Calculated properties

crystal  symmetry  system  theory  calculated band gap [eV]  experiment
triclinic C3S8  No. 2  at 6 GPa  rVV10  0.81  -
PdCu8  I4/mmm  -  MS2  0.00  -
orthorhombic SrAuGe2  No. 63  +2% biaxial strain in the (001) plane, other dimensions held  BEEF-vdW  0.00  -
trigonal ordered Ga0.5Al0.5Sb0.625As0.375  No. 156  -0.75% biaxial strain in the (11-20) plane  optPBE-vdW  0.00  -
YHf2Al4  I4/mmm  -0.8% biaxial strain in the (001) plane  HSE06  0.00  -
hexagonal Hf2Zr2Al3  No. 191  -1% biaxial strain in the (0001) plane  N12-SX  0.00  -
Cu4AlGa2BS8  C2  -1% biaxial strain in the (001) plane  r²SCAN  1.88  -
C6H4N2Se  P21/c  at 3 GPa  r²SCAN+rVV10  3.21  -
triclinic C40H24S2  No. 2  at 3 GPa  MN12-SX  0.95  C40H24S2 (P-1): optical gap = 1.81 eV (film, UV-vis absorption onset)
monoclinic elemental selenium  No. 4  -  r²SCAN+D3(BJ)  0.61  Se (P3121): band gap = 1.74 eV
RbK4CuAs2  R-3m  -  PBEsol  0.71  -
triclinic C8H9NOS  No. 2  at 4.5 GPa  LDA  3.14  -